DFT results

Mg2TaN3 (space group C2/c, monoclinic) was studied in GGA-PBEsol, where its polycrystalline transverse sound velocity equals 3.445 km s⁻¹ and its elastic Debye temperature θD equals 497.3 K.
Within LDA, Au4Si (space group C2221) (remark: doubtful: it includes the strain energy of another functional's geometry) is found to have an E_f of 0.0 eV/atom.
Within HSE, Na2Li2ZrS4 (space group C2/m, monoclinic) is found to have a calculated density of 2.456 g/cm³, an average nearest-neighbor distance ⟨dNN⟩ of 2.487 Å, a length of lattice vector a of 13.31 Å, a length of lattice vector b of 3.833 Å, a lattice parameter c of 9.679 Å and a conventional unit cell angle β of 130.1 °.
Within rVV10, a two-dimensional crystal of Hf3Ta2S2Se8 (space group Cm, monoclinic) (1 layer) is found to have an E_f of -1.0 eV/atom.
ZrIn2Al (space group I4/mmm, tetragonal) was studied in GGA-PBEsol, where its N(E) within ~0.4 eV of EF equals 0.353 states/eV per atom.
A (100) slab of Fe4Pd4Ni5 (about 9 Å thick (on the ordered crystal's own axes)) was studied in r²SCAN, where its theoretical electronic band gap equals 0.0 eV.
Within r²SCAN, a neutral cadmium-site vacancy in a sheet of CdCl2 (36-atom cell) is found to have a vertical distance between the top and bottom atoms of 2.930 Å, an average outward breathing displacement of the defect's nearest neighbours of 0.033 Å and a largest displacement of a host atom of 0.057 Å.
Within GGA-PBEsol, the (110) surface of Sc2RuCo (space group Fm-3m) (4.4 Å film) is found to have a work function Φ of 3.6 eV.
Neutral antisite antimony on the gold sublattice in Ni3AuSb8 (space group R-3, rhombohedral) (48-atom cell) was studied in HSEsol, where its N(E) within ~0.4 eV of EF equals 0.332 states/eV per atom.
A neutral yttrium-site vacancy in Y2SSeH2 (space group P-3m1, trigonal) (24-atom cell) was studied in HSE (remark: doubtful: the moment doesn't fit the electron count, so bands are partly filled on this k-mesh), where its theoretical largest eigenvalue gap in the neighborhood of the Fermi level equals 1.130 eV, its theoretical electronic gap between occupied and empty levels equals 0.000 eV, its total magnetization of the cell equals 2.5 μB and its highest spin moment of any atom equals 0.412 μB.
Within GGA-PBEsol, Au8Ag3In2 (space group Cmmm, orthorhombic) is found to have an average volume per atom of 19 Å^3/atom.
Within HSE, a (10-10) slab of Ti2Ni3Cu3 (space group R32, rhombohedral) (3.9 Å film) is found to have a theoretical electronic band gap of 0.0 eV.
The (001) surface of Ca2MgO3 (space group Immm) (19.5 Å film) was studied in HSEsol, where its theoretical electronic band gap equals 3.2 eV.
hexagonal ZrO was studied in MACE-MPA-0 (machine-learned potential), where its average volume per atom equals 13 Å^3/atom. Experiment gives ZrO (Fm-3m) a volume of 12.33 Å³/atom (diffraction).
Within PBEsol+SOC, La2Fe3 (space group P-3m1, trigonal) is found to have a N(E) within ~0.2 eV of EF of 1.091 states/eV per atom, a highest spin moment of any atom of 1.626 μB and a maximum absolute site-resolved orbital moment m_orb of 0.044 μB.
Cesium substituting for potassium in orthorhombic perovskite KNbO3 (16.7% Cs) was studied in AM05, where its theoretical largest eigenvalue gap in the neighborhood of the Fermi level equals 2.394 eV and its theoretical electronic gap between occupied and empty levels equals 2.394 eV.